Computed values

## trigonal TaCr2S6 [P-31m]
HSE06+D3(BJ) results
calculated band-gap energy: 0.00 eV

## tetragonal thallium monosulfide [I4/mcm], (100) surface plane, 11.5 Å film
BLYP results
calculated band-gap energy: 1.07 eV
experiment: bulk TlS (I4/mcm): band gap = 0.96 eV (single crystal, thermal gap from intrinsic conductivity normal to the cleavage plane)